Simulation summary

Cs2AgBiSb2 in P-4m2 was studied in PBEsol, where its volume equals 38.0 Å³/atom.
Experiment gives unstrained WB4 (P63/mmc) a volume of 7.42 Å³/atom (diffraction). Within r2SCAN, tungsten tetraboride in Immm ((001) biaxial strain, ε = +1.5%) is found to have a volume of 8.8 Å³/atom.
Within PBE, TiWO5 in Pmn21 is found to have a volume of 13.5 Å³/atom.
Within PET-OMat-S (machine-learned potential), YScN2 in Cm is found to have a volume of 13.2 Å³/atom.